At the r²SCAN level, In₂ScLuN₄ (Cm, No. 8) shows an average volume per atom of 12.6 Å³/atom. According to GGA-PBEsol, Y₂O₃ (P4₂/mcm, No. 132) has an average volume per atom of 15.6 Å³/atom. Experiment gives Y2O3 (Ia-3) a volume of 14.87 Å³/atom (diffraction).